Computed values

[DFT-HSE06] tetragonal intermetallic Nb3MoRu2 in P4/mmm, No. 123 (remark: doubtful): DOS near EF (about ±0.2 eV) = 0.440 states/eV per atom
[vdW-DF-C09] orthorhombic Sc6AlGaO2 (scandium aluminum gallium oxide) in Fmmm, No. 69: calculated band gap = 0.00 eV
[mBEEF] monoclinic lithium orthovanadate (Li3VO4) in P2/c, No. 13, -1% strain applied along the [010] axis: calculated lowest direct band-gap energy E_dir = 2.714 eV; vs experimental value: unstrained Li3VO4 (Pmn21): optical gap 3.87 eV (single crystal, UV-visible transmission edge)
[DFT-HSE06] AuCu3-type ScPd3: DOS near EF (about ±0.4 eV) = 0.407 states/eV per atom
[MVS] tetragonal silver perrhenate (AgReO4) in I41cd, No. 110 (remark: doubtful: the result may have an error that comes from the set-up or the analysis): me* = 6.16 m_0
[DFT-PBEsol] hexagonal La3CuTiS7 (lanthanum copper titanium sulfide) in P63, No. 173: formation energy from the elements = -1.81 eV/atom
[DFT-HSE06] trigonal Li3LaSb2 (lithium lanthanum antimonide) in P-3m1, No. 164: calculated band gap = 0.35 eV
[WC] ScGeIO6 in P312 (remark: doubtful: it relaxed to a cell whose proportions differ from the given one's by over 8%): formation energy from the elements = -1.43 eV/atom
[DFT-PBEsol] HfTiFe3Sb2 in R3m (remark: doubtful: two programs disagree under PBEsol): extinction coefficient at 589 nm = 2.621
[rVV10] monoclinic C3Br3N3 in C2/c, No. 15: formation energy from the elements = 0.05 eV/atom; vs experimental value: BrCN (Pmmn): formation enthalpy 32.5 kcal/mol (298 K, alkaline hydrolysis calorimetry)
[r2SCAN+D3(BJ)] tetragonal calcium titanate in I4/mcm, No. 140, +0.75% strain applied along the [110] axis: V/N = 11.1 Å³/atom; vs experimental value: unstrained CaTiO3 (I4/mcm): volume 11.76 Å³/atom (298 K, diffraction)
[DFT-PBEsol] trigonal PtSn2Ta2S10 (platinum tin tantalum sulfide) in P-3m1, No. 164: DOS near EF (about ±0.4 eV) = 0.246 states/eV per atom
[MS-B86bl] Sr2CoPO6 in Fm-3m: DOS near EF (about ±0.2 eV) = 0.438 states/eV per atom, degree of spin polarisation around EF = -99.97 %, largest single-site spin moment (m_max) = 2.865 μB
[DFT-HSE06] hexagonal aluminum diboride (AlB2) in P6/mmm, No. 191, +2.4% shear, axes [11-20] and [1-100]: calculated band gap = 0.00 eV
[PBEsol+D3(BJ)] monoclinic Hg3ZnS3Te in Pm, No. 6: V/N = 25.7 Å³/atom
[DFT-PBEsol] SrPtAg4 in P-6m2: ρ = 9.839 g/cm³, mean nearest-neighbour (NN) spacing = 2.838 Å, lattice parameter a = 5.539 Å, unit cell dimension c = 4.536 Å, average first-shell bond length around the Ag site = 2.773 Å
[DFT-PBEsol] BeAs2 in C2/c: calculated lowest direct band-gap energy E_dir = 0.277 eV
[PET-MAD-S 1.6 (machine-learned potential)] tetragonal NaCu2SbS4 in I-42m, No. 121: formation energy from the elements = -0.52 eV/atom
[DFT-PBEsol] zinc-blende SnGe: DOS near EF (about ±0.2 eV) = 0.047 states/eV per atom, polycrystalline shear modulus in the Voigt-Reuss-Hill approximation = 30.75 GPa, E_VRH = 77.16 GPa, total-energy difference E − E_P21 = -60.56 meV/atom, ν (Hill average) = 0.254, empirically estimated Vickers hardness = 4.644 GPa
[DFT (LDA)] HgInGa4Se8 in P-42m: DOS near EF (about ±0.4 eV) = 0.270 states/eV per atom
[DFT-HSE06] Cs3Rb2CuBiSb in R3m, at 2 GPa: V/N = 39.2 Å³/atom
[MACE-MPA-0 (machine-learned potential)] orthorhombic intermetallic Au2GaSn2 in Cmc21, No. 36, +2.4% strain applied along the [010] axis: V/N = 25.3 Å³/atom
[N12] rhombohedral intermetallic TaTi3V6W2 in R-3m, No. 166, R-3m ordering, 50% unlike pairs (remark: doubtful: it includes the strain energy of another functional's geometry): formation energy from the elements = 0.02 eV/atom
[optPBE-vdW] Na2OsCl6 in R-3, -0.5% biaxial strain in the (0001) plane: largest single-site spin moment (m_max) = 1.453 μB, E_strain = 0.340 meV/atom, average in-plane stress (tensile positive) = -0.221 GPa